DFT results

CdVO3 (Pnma), (111) surface by r2SCAN meta-GGA → surface energy per unit area 0.8 J/m2
SnInAgS4 (Imma) by r2SCAN meta-GGA → magnetic moment per atom 0.0 Bohr magnetons per atom
epsilon-Cu3Sn (Pmmn) by r2SCAN meta-GGA → shear modulus G 45 GPa, modulus of elasticity in tension 121 GPa; vs measured: shear modulus = 41.69 GPa (293 K, from Young's modulus and Poisson's ratio measured in compression), Young's modulus = 123.2 GPa (ultrasonic pulse-echo)
Na3SbTe3 (P213), (201) face by r2SCAN meta-GGA → surface energy per unit area 0.3 J/m2
Zn7Rh (Fm-3m) by r2SCAN meta-GGA → density ρ 8.47 g/cm³, ΔE vs. competing phases 44 meV per atom, cohesive energy per atom 2.14 eV/atom, DOS(EF) 0.31 per eV per atom
Mn2RhPb (I-4m2), (112) surface by r2SCAN meta-GGA → vacuum work function 4.2 eV
CsTaP2O8 (C2/m) by r2SCAN+rVV10 → density ρ 4.27 g/cm³, ΔE vs. competing phases -22 meV per atom, cohesive energy per atom 5.96 eV/atom
cotunnite-type SrH2 (Pnma) by r2SCAN meta-GGA → V/N 15 Å3/atom; vs measured: volume = 14.93 Å³/atom (293 K, diffraction)
Ag2ZnSnTe4 (I-4) by HSE06 hybrid DFT → V/N 32 Å3/atom
chalcopyrite GaCuTe2 (I-42d) by the RPA on formation and cohesion (on r2SCAN's orbitals) → RPA cohesive energy 3.00 eV/atom, formation energy from exact exchange plus RPA correlation (EXX+RPA) -0.39 eV/atom; vs measured: cohesive energy = 3.239 eV per atom (heat of atomization), formation enthalpy = -168.2 kJ/mol
ErNiSi (Pnma), (101) surface, no spin by r2SCAN meta-GGA → vacuum work function 3.0 eV
SnHgCs2Se4 (I-42m), (110) face by r2SCAN meta-GGA (remark: may be polar) → surface energy per unit area 0.6 J/m2
Zn2GeSiP4 (I-4) by the RPA on the bulk modulus (on r2SCAN's orbitals) → random phase approximation (RPA) bulk modulus B 89.6 GPa
FeGaAl (Pmmm) by r2SCAN meta-GGA → formation energy per atom -0.2 eV/atom
AuInSe2 (I-42m) by HSEsol → magnetic moment per atom 0.0 Bohr magnetons per atom
Ni4Zn (I4/m) by PBEsol+DMFT at 600 K with a fixed double counting → magnetic-ion share of the DMFT DOS at the gap edge where that share is smaller (0 if gapless or if a wide band sets the gap) 0.00 %
InPS4 (I-4), (100) surface by r2SCAN meta-GGA → ionization potential (IP) 6.6 eV
LiV3O6 (P1), element: Li by r2SCAN+U+rVV10 → average binding energy per Li atom 3.39 eV, V_avg for 100% Li extraction 3.39 V, volume change upon lithium uptake relative to the lithium-free structure 1.6 %, energy of the fully Li-extracted structure relative to competing phases 99 meV per atom
CuMnCl3 (R-3) by r2SCAN+U → V/N 22 Å3/atom
Tl4SI2 (Pbam), (210) face by r2SCAN+rVV10 (remark: perhaps lowered by a distortion) → surface energy per unit area 0.2 J/m2
Mg2RhCu3 (R-3m), (10-17) surface by r2SCAN meta-GGA → surface energy per unit area 1.5 J/m2
ScSeS (Pnma), (001) face by r2SCAN+rVV10 → surface energy per unit area 0.6 J/m2
Ti11Ba4O26 (P1), (012) face by r2SCAN+U → surface energy per unit area 0.9 J/m2
ordered Sc0.25Al0.75N (Cm) by r2SCAN meta-GGA → formation energy per atom -1.6 eV/atom
Au5Ca6 (Immm) by r2SCAN meta-GGA → formation energy per atom -0.8 eV/atom
WCr2Ba3O9 (P63/mmc) by r2SCAN meta-GGA → compression modulus 141 GPa
AlMg2AgSe4 (I-42m) by AFQMC on the volume (with the RPA's size correction) → auxiliary-field QMC bulk modulus B 56.2 GPa, AFQMC equilibrium volume 25.18 Å3/atom, relative AFQMC correction to the equilibrium volume -1.1 %
ordered GeTe0.5Se0.5 (R-3m) by r2SCAN+rVV10 → compression modulus 59 GPa; vs measured: GeTe0.5Se0.5 (alloy, R3m): bulk modulus = 43 GPa (synchrotron powder XRD in a diamond anvil cell)
SnCoY (Pnma), double counting: fixed, bands: pbesol, kelvin: 1200 by PBEsol+DMFT at 1200 K with a fixed double counting → magnetic-ion share of the DMFT DOS at the gap edge where that share is smaller (0 if gapless or if a wide band sets the gap) 0.00 %
PbSiTe3 (P-31m) by r2SCAN+rVV10 → computed E_gap 0.0 eV
Ru2MnAl (Fm-3m) by r2SCAN meta-GGA → computed E_gap 0.0 eV
sarcopside Fe3P2O8 by r2SCAN+U → density ρ 3.91 g/cm³, ΔE vs. competing phases -26 meV per atom; vs measured: density = 3.94 g/cm³ (sarcopside, calculated from X-ray cell)